Simulation summary

Formula	Space group	System	Theory	Remark	Cell volume per atom [A^3/atom]	experimental value
As5GaIn4	Imm2, orthorhombic	at 0.5 GPa	MS2	-	27	-
CoFe2O4	Fd-3m	+0.5% biaxial strain in the (001) plane	DFT (PBEsol)	-	9	-
Cd3HgPd3Sn	Pm, monoclinic	+2% biaxial strain in the (100) plane	DFT (PBE)	-	20	-
NbW3Mo2	Amm2	+1.5% uniaxial strain along [010]	DFT (r2SCAN)	-	16	-
rock-salt barium monotelluride	Fm-3m, cubic	-	PW91	-	44	volume = 42.62 Å³/atom (diffraction)
MgO4Zn3	Pm, monoclinic	at 6 GPa	PBE+D3(BJ)	-	12	-
Al3Ga2InN6	P3m1, trigonal	-	DFT (PBEsol)	-	12	-
sodium bisulfide (NaSH)	Pbcm, orthorhombic	-	DFT (PBEsol)	-	16	-
Ga4PSb3	P-4m2, tetragonal	-	DFT (PBEsol)	-	26	-
rock-salt gallium mononitride	-	-	DFT-LDA	-	9	GaN (P63mc): volume = 11.52 Å³/atom (diffraction)
cubic monostrontium ruthenate	-	at 6 GPa	PET-OMat-S (machine-learned potential)	not the ground state	12	SrRuO3 (Pnma) at ambient pressure: volume = 12.08 Å³/atom (diffraction)
BiCa2NbO6	Amm2, orthorhombic	-	SevenNet-0 (machine-learned potential)	-	22	-